First-principles data

Within WC, tetragonal CsKNa₂Te₂ (P4mm, tetragonal) is found to have a volume of 37.2 Å³/atom. Within HSE06, monoclinic LaYAg₂Te₄ (P2₁, monoclinic) is found to have a formation energy of -1.16 eV/atom. monoclinic MgHf₂In₃ (P2/m, monoclinic) was studied in PBEsol, where its volume equals 20.9 Å³/atom. tetragonal TaW₅Ti₂ (I4/mmm, tetragonal) was studied in r2SCAN, where its phonon-limited resistivity at 300 K equals 12.8 μΩ cm. Within rVV10, h-gallium(II) telluride (-2.4% axial strain in the [1-100] direction) is found to have a lowest optical phonon at the zone centre (negative if imaginary) of 16.17 cm⁻¹. Ga2Te2S3 (C2/m) was studied in HSE06+D3(BJ), where its calculated band gap equals 0.94 eV. Within r2SCAN+D3(BJ)-ATM, hexagonal CsLuSe₂ (P6₃/mmc, hexagonal) is found to have a volume of 30.7 Å³/atom. tetragonal Cu₂MnI₄ (I-42m, tetragonal) was studied in PBEsol, where its calculated band gap equals 1.25 eV. tetragonal VCr₂ (I4/mmm, tetragonal) was studied in HSE06 (remark: doubtful: it includes the strain energy of another functional's geometry), where its formation energy equals 0.60 eV/atom. hexagonal Cu₆ZnAl (P-6m2, hexagonal) was studied in r2SCAN+D4, where its density of states within about 0.2 eV of the Fermi level equals 0.303 states/eV per atom. Within r2SCAN, tetragonal Pt₂IrSi₃ (P4/mmm, tetragonal) is found to have a volume of 13.9 Å³/atom. Within rMS-RPBEl, cubic MgCu₄In (F-43m, cubic) is found to have a volume of 14.4 Å³/atom. Within vdW-DF2, monoclinic ordered Sr₀.₅Ca₀.₅O₂ (C2, monoclinic) is found to have a formation energy of -2.33 eV/atom. trigonal CrTi₂SiC₄ (P3m1, trigonal) was studied in r2SCAN+rVV10, where its calculated band gap equals 0.00 eV. Within r2SCAN, CuCrO2 (Cmcm) (+1.5% uniaxial strain along [100]) is found to have a highest zone-centre vibration of the computed cell of 740.9 cm⁻¹, a largest spin moment on one atom of 2.559 μB, an energy relative to the unstrained cell of 1.661 meV/atom and a uniaxial stress, positive in tension of 3.268 GPa. In experiments on unstrained CuCrO2 (R-3m), the ordered moment is 2.8 μB (single crystal, for Cr, 5 K, neutron diffraction). Mg5Se2Te3 (I-4m2) was studied in r2SCAN, where its lowest optical phonon at the zone centre (negative if imaginary) equals 42.51 cm⁻¹, its mean electronic relative permittivity equals 4.738, its long-wavelength refractive index (mean over directions) equals 2.177 and its birefringence (extraordinary less ordinary index) equals 0.003. Within HSE06, trigonal Ta₄NbWC₃ (P3m1, trigonal) is found to have a volume of 13.5 Å³/atom. monoclinic ordered Sn₀.₂₅Si₀.₇₅ (Cm, monoclinic) was studied in HSE06, where its volume equals 23.4 Å³/atom. Within BEEF-vdW, hexagonal TiAg₂ (P6/mmm, hexagonal) is found to have an elastic constant C13 of 38.43 GPa, an elastic constant C33 of 217.6 GPa, an elastic constant C44 of 16.51 GPa, a Poisson's ratio (Hill average) of 0.350, a longitudinal speed of sound in a polycrystal of 4.127 km/s and a transverse speed of sound in a polycrystal of 1.983 km/s. Within AM05, monoclinic Pb₆SeTe₅ (C2/m, monoclinic) is found to have a calculated band gap of 0.58 eV. NbRuAs (F-43m) was studied in PET-OMat-S+D3(BJ) (machine-learned potential), where its longitudinal speed of sound in a polycrystal equals 5.614 km/s, its transverse speed of sound in a polycrystal equals 2.733 km/s and its elastic Debye temperature equals 353.7 K. Within HSE06, monoclinic LaY₃Pd₄O₁₀ (Pm, monoclinic) ((001)-plane biaxial strain: +2.4%, cell clamped out of plane) is found to have a calculated band gap of 2.72 eV. Within revTPSS, rhombohedral NaFe₂BiO₆ (R3, rhombohedral) (remark: doubtful: it includes the strain energy of another functional's geometry) is found to have a formation energy of -1.25 eV/atom. Mg3SnS4 (P4/mmm) was studied in PET-OMAD-S (machine-learned potential), where its lowest optical phonon at the zone centre (negative if imaginary) equals 63.35 cm⁻¹.